Computed values

* orthorhombic terbium manganite: r²SCAN+D4 (remark: 4f levels left out) computed band-gap energy 0.9 eV; vs observed: smallest direct gap = 1.7 eV (single crystal, 295 K, ellipsometry)
* chalcopyrite magnesium silicon phosphide (I-42d): vdW-DF2 computed band-gap energy 1.8 eV; vs observed: band gap = 2.03 eV (chalcopyrite, 298 K, pseudodirect, E perpendicular to c, photoconductivity)
* chalcopyrite cadmium tin arsenide, geometry from r2SCAN plus rVV10 nonlocal correlation: HSE06 computed band-gap energy 0.3 eV; vs observed: band gap = 0.27 eV (300 K, reflectance spectra)
* Bi2Mo2O9 (P21/c): HSE06 computed band-gap energy 4.0 eV; vs observed: optical gap = 2.7 eV (direct transition assumed, diffuse reflectance Tauc plot)
* β-Ag8SnSe6, using the r²SCAN-relaxed structure: LAK (remark: it relaxed far from the starting structure) computed band-gap energy 0.7 eV; vs observed: optical gap = 0.83 eV (β', 295 K, absorption edge)
* aluminum arsenide (AlAs), using the r²SCAN-relaxed structure: LC-ωPBE computed band-gap energy 6.3 eV; vs observed: band gap = 2.17 eV (298 K)
* K2FeGe3Se8 (P2_1): r²SCANh computed band-gap energy 1.7 eV; vs observed: band gap = 1.95 eV (monoclinic)
* RbCu2VS4 (Ama2): HSE06 computed band-gap energy 2.2 eV; vs observed: band gap = 1.45 eV (optical measurement)
* PbCu2O2 (C2/c): HSEsol computed band-gap energy 1.6 eV; vs observed: band gap = 1.7 eV (powder, optical measurement)
* Ag8GeS6 (Pna21), on the r2SCAN structure: HSE06 computed band-gap energy 1.5 eV; vs observed: band gap = 1.39 eV (single crystal, photocurrent quantum yield spectra)
* palladium(II) selenide (PdSe) (P4_2/mbc), using the r²SCAN-relaxed structure: B3LYP computed band-gap energy 1.2 eV; vs observed: PdSe (B34, P42/m): band gap = 0.2 eV (polycrystal, thermal gap, n-type)
* calcium hexaboride (CaB6) (Pm-3m): r²SCAN0 computed band-gap energy 1.1 eV; vs observed: band gap = 1.0 eV
* Li2In2SiSe6 (Cc): AM05 computed band-gap energy 1.6 eV; vs observed: band gap = 2.54 eV (powder)
* CaI2 (P-3m1): revPBE (remark: it relaxed far from the starting structure) computed band-gap energy 4.1 eV; vs observed: band gap = 6.0 eV
* KAg2SbS3 (P-1), using the r²SCAN-relaxed structure: G₀W₀@r²SCAN, plus r²SCAN's shift by spin-orbit coupling computed band-gap energy 2.8 eV
* monoclinic tungsten trioxide (P2_1/c), using the r²SCAN-relaxed structure: LAK computed band-gap energy 2.2 eV; vs observed: band gap = 2.8 eV (approximate)